formula, symmetry, system, experiment, method, volume [Å³ per atom]
RuSe2, P42/mnm, -, RuSe2 (Pa-3): volume = 17.42 Å³/atom (diffraction), DFT-LDA, 19.5
K2NiF4-type Ca2SiO4, I4/mmm, +1.6% uniaxial strain along [110], "unstrained Ca2SiO4 (P21/c): volume = 14.02 Å³/atom (298 K, diffraction)", r2SCAN+D4, 10.6
NbVAu2, P4/mmm, -, -, DFT (PBEsol), 15.9
TlGaF6, R-3, -, -, HSE06 hybrid DFT, 14.4